Simulation summary

fluorite CaF$_{2}$ (-3% (001) biaxial strain, out-of-plane dimension fixed) was studied in PBE, where its mean electron mass equals 0.55 m_e.

Ni2Ga3 [P-3m1] (+2% biaxial strain in the (0001) plane) was studied in PBEsol, where its resistivity times mean free path, ρλ (along c) equals 17.95 10⁻¹⁶ Ω m² and its mean in-plane stress, positive in tension equals 5.109 GPa.

TiAl3-type TlPd$_{3}$ was studied in PBEsol, where its density equals 13.49 g/cm³, its mean distance to the nearest neighbour equals 2.796 Å, its lattice constant a equals 4.139 Å, its lattice constant c equals 7.523 Å and its mean distance from the Tl site to its 12 nearest neighbours equals 2.840 Å. Experimentally, it has a = 4.146, c = 7.497 Å (diffraction).

Within PBEsol, Ba1 Si1 [Cmcm] is found to have a density of states within about 0.2 eV of the Fermi level of 0.348 states/eV per atom, a mean Fermi velocity of 3.315 10⁵ m/s, a Drude plasma energy (mean over directions) of 2.054 eV and a resistivity times mean free path, ρλ (mean over directions) of 48.43 10⁻¹⁶ Ω m².

β-NiAl was studied in SCAN, where its volume equals 11.6 Å³/atom. When it is measured, the volume is 11.96 Å³/atom (diffraction).

shandite-type Ni3Sn2S2 [R-3m] (-2.4% uniaxial strain along [0001]) was studied in MACE-MPA-0 (machine-learned potential), where its volume equals 16.3 Å³/atom. Measurements on unstrained Ni3Sn2S2 (R-3m) find a volume of 16.19 Å³/atom (diffraction).

Hf2MoNbN4 [I-4m2] was studied in PBE, where its volume equals 11.1 Å³/atom.

rock salt PbSe [Fm-3m] was studied in GW (G₀W₀@PBEsol), where its calculated smallest direct gap equals 0.718 eV. When it is measured, the smallest direct gap is 0.29 eV (rocksalt, 300 K).